Calculated properties

Crystal, Space group, System, Method, Remark, Result, experiment
ordered Mo0.5W0.5Rh3Al2, #139, -, r2SCAN+SOC, -, cell volume per atom 14 Å3/atom, -
Al2Ge2O7, #15, -, HSE06@PBE, -, theoretical VBM–CBM gap 5.6 eV, -
ordered Nb3Mo0.25W0.75, #139, -, r²SCAN, -, ρ 10.56 g/cm3; mean nearest-neighbour distance 2.819 angstrom; cell parameter a 9.230 angstrom; cell parameter along the c axis 6.506 angstrom; mean bond length at the Mo site for 8-fold coordination 2.818 angstrom; mean bond length at the W site for 8-fold coordination 2.825 angstrom, -
wurtzite MgSe, P63mc, "Sn substituting for Se, 1 in 24", PBEsol+SOC, -, cell spin magnetic moment 1.95 μ_B; maximum site-projected spin moment 0.541 μ_B; max. abs. orbital moment on a single atom 0.246 μ_B, -
In2GaAlN4, P-42m, "Sn substituting for Ga, 1 in 4", PET-OMat-S (machine-learned potential), -, energy of substitution 1.3 eV, -
ordered Hf0.8Ti0.2S0.2Se1.8, #8, "2D sheet, 2 ML", vdW-DF3-opt1, -, EA 5.5 eV, -
Ti2IrSi2, #127, "substitutional Au impurity at the Ir site, 1-in-8 replacement", BLYP, doubtful: it includes the strain energy of another functional's geometry, energy of substitution 1.8 eV, -
AgIn5, #65, -, r2SCAN+D3(BJ), -, cell volume per atom 24 Å3/atom, -
orthorhombic antiperovskite Ba3GeO, -, -, HSE06, -, cell parameter a 7.635 angstrom; lattice constant b 10.77 angstrom; cell parameter along the c axis 7.548 angstrom; ρ 5.357 g/cm3; mean nearest-neighbour distance 2.857 angstrom; shortest interatomic distance d_min 2.740 angstrom, "a = 7.592, b = 10.732, c = 7.559 Å (orthorhombic inverse perovskite, ceramic, 300 K, powder XRD, on the paper's own axes)"
Al2GeO5, Pnnm, -, r²SCAN, -, formation energy -2.8 eV/atom, -
Ti2Ru3Sb2, #160, -, PBEsol, -, lowest optical phonon frequency at Γ (imaginary shown as negative) 116.5 1/cm, -
ordered W0.25Mo0.75S1.5Te0.5, #156, "substitutional Fe impurity at the Mo site (site 1 of 3), 1-in-9 replacement", r2SCAN+rVV10, -, cell parameter a 3.265 angstrom; cell parameter along the c axis 25.66 angstrom; avg. dopant–NN distance (6 neighbors) 2.338 angstrom; change in average atomic volume -0.333 %, -